DFT results

## Cs2Cu2SnTe4 (Ibam)
r²SCAN+rVV10 results
volume: 34.0 Å³/atom

## Nb3Ru5B2(100) (P4/mbm)
r2SCAN results
surface energy: 2.99 J/m2

## Cu2ZnSnSe2S2 (Fmm2), F at an interstitial site
a hydrogen-like model (on r²SCAN's band mass) results
remark: a hydrogen-like estimate
defect's acceptor level, above the valence-band top: 0.04 eV
defect's deepest level, from the nearer band edge: 0.04 eV

## BaTe3(100) (P-421m)
r2SCAN results
ionization energy: 5.30 eV

## CaYCuSe3 (Cmcm)
r2SCAN results
electronic permittivity by r2SCAN: 7.07

## K2MgTe2 (Ibam), (100) surface
r²SCAN+rVV10 results
surface energy: 0.34 J/m2

## SbC2N2H5F6 (P21/c)
r²SCAN+rVV10 results
volume: 10.6 Å³/atom
expt.: volume 11.39 Å³/atom (143 K, diffraction)

## Li3LuP2 (P-3m1)
r²SCAN+rVV10 results
net magnetic moment: 0.00 μB/atom

## BaPb3O4 (P-3m1), neutral O-site vacancy, O-rich
r²SCAN+rVV10 results
formation energy: 3.09 eV

## MgFeCrO4 (Imma)
r²SCAN+U results
remark: with most of the surface rearranged
elongation of the equilibrium shape: 1.031
flatness of the equilibrium shape: 1.01
mean surface energy of the equilibrium shape: 1.48 J/m²
formation energy of a 5 nm particle: -2.210 eV per atom

## AgInW2O8 (P2/c)
r²SCAN+rVV10 results
formation energy: -2.02 eV/atom

## MnNi3Ga (C2/c), (110) surface
r2SCAN results
work function: 4.53 eV

## HgInAlSe4 (I-4)
HSE06 results
calculated least direct gap: 1.86 eV

## defect chalcopyrite ZnAl2Te4
r²SCAN+rVV10 results
density: 4.91 g/cm³
energy above competing phases: -24 meV/atom
cohesive energy: 3.29 eV/atom
expt.: density 4.95 g/cm³ (defect chalcopyrite (uncertain))

## Ga2Se5 (C2/m)
HSE06+D3 results
calculated band gap: 1.77 eV

## GdCuGa2 (Cmcm)
BEEF-vdW results
formation energy: -0.48 eV/atom

## PdSb2 (Pa-3), interstitial H
r²SCAN+rVV10 results
binding energy of one added H atom: -0.81 eV
volume that one added H atom takes up: 8.8 Å³
change of the cell's net moment with one H atom added: 0.00 μB

## TiTaSbO6 (P-1)
HSE06 results
calculated band gap: 3.70 eV

## La23HgAl72 (P-6m2)
PBEsol results
net magnetic moment: 0.00 μB/atom

## Ta2O5 (Pmmn)
r2SCAN results
calculated band gap: 2.79 eV
expt.: Ta2O5 (phase not stated): band gap 4.0 eV (approximate)

## AgAl3As2Se2(114) (P-4m2)
r²SCAN+rVV10 results
semilocal ionisation energy: 5.47 eV
semilocal electron affinity: 3.75 eV

## Mg15ZnGe8Si8N32 (P1)
r²SCANh results
calculated band gap: 3.86 eV

## Ca7Sc16SnSe32 (C2/m)
HSEsol results
volume: 24.8 Å³/atom

## MgNi4Zn8 (I4/mmm)
r2SCAN results
density: 7.46 g/cm³
energy above competing phases: 15 meV/atom
cohesive energy: 2.67 eV/atom
states at Fermi level: 0.38 per eV per atom

## Sc24Ge8N16F (P-6m2), no spin
r2SCAN results
formation energy: -1.71 eV/atom

## Fe3Al2Ge (P63/mmc), (10-11) surface
r2SCAN results
surface energy: 1.59 J/m2

## CaMgAl (Imma)
r2SCAN results
mean energy of a set of vacancies: 1.21 eV

## Gd2SBr2(0001) (R-3m)
r²SCAN+rVV10 results
work function: 3.95 eV

## Hf3C2O (C2/m), Br at an interstitial site
r2SCAN results
remark: with one O atom pushed out of its site, with the framework broken
binding energy of one added Br atom: -4.50 eV

## Th2S3 (Pnma)
r2SCAN results
shear modulus: 48 GPa
Young's modulus: 124 GPa

## chalcopyrite CdSnSb2
r²SCAN+rVV10 results
shear modulus: 20 GPa
Young's modulus: 52 GPa

## Ca2Si5N8 (Cc)
HSE06 results
formation energy: -1.29 eV/atom